{"formula": "NbZrO4", "sg": "C2/m, monoclinic", "xc": "MACE-MPA-0 (machine-learned potential)", "atomic volume [A^3/atom]": 14.5}
{"formula": "NbRb2Cl4Br2", "sg": "I4/mmm, tetragonal", "xc": "SG4", "atomic volume [A^3/atom]": 29.9}
{"formula": "GaIn2PAs2", "sg": "Pm, monoclinic", "xc": "GGA-PBEsol", "atomic volume [A^3/atom]": 25.3}
{"formula": "ScLuY2O6", "sg": "P21/c, monoclinic", "xc": "GGA-PBEsol", "atomic volume [A^3/atom]": 12.7}
{"formula": "Sr2NH", "sg": "Fd-3m, cubic", "xc": "MS2", "atomic volume [A^3/atom]": 19.7}
{"formula": "Cd4MgS2Te3", "sg": "R3m, rhombohedral", "xc": "PET-OMAD-S+D3(BJ) (machine-learned potential)", "atomic volume [A^3/atom]": 28.8}
{"formula": "Zr2TiS4Se2", "sg": "Cm", "xc": "rVV10", "atomic volume [A^3/atom]": 23.0}
{"formula": "normal spinel Al2MgO4", "measured": "volume 9.42 Å³/atom (diffraction)", "xc": "GGA-PBEsol", "atomic volume [A^3/atom]": 9.5}
{"formula": "Ni5Pt6Mo", "sg": "Immm, orthorhombic", "xc": "EAM (force field)", "atomic volume [A^3/atom]": 13.1}
{"formula": "In8TeS2Se5", "sg": "Pm, monoclinic", "xc": "rVV10", "atomic volume [A^3/atom]": 30.6}
{"formula": "Ca2MnO3", "sg": "Immm", "xc": "r²SCAN", "atomic volume [A^3/atom]": 12.7}
{"formula": "Ca4SrBaO6", "sg": "C2/m, monoclinic", "xc": "GGA-PBEsol", "atomic volume [A^3/atom]": 15.3}